Simulation summary

Formula; Space group; Case; Theory; Result; observed
alpha-Sr2VO4; -; -; r2SCAN meta-GGA; average volume per atom 13.1 A^3/atom; volume 13.22 Å³/atom (diffraction)
K3Bi2SbSe6; C2/m; -; r2SCAN+rVV10; heat of formation -0.88 eV/atom; -
Hf3As3Te; I-43m; -; r2SCAN meta-GGA; computed Eg 0.00 eV; -
Yb2Hf3O8; P-1; (10-2) surface; r2SCAN meta-GGA; surface energy per unit area 1.02 J m⁻²; -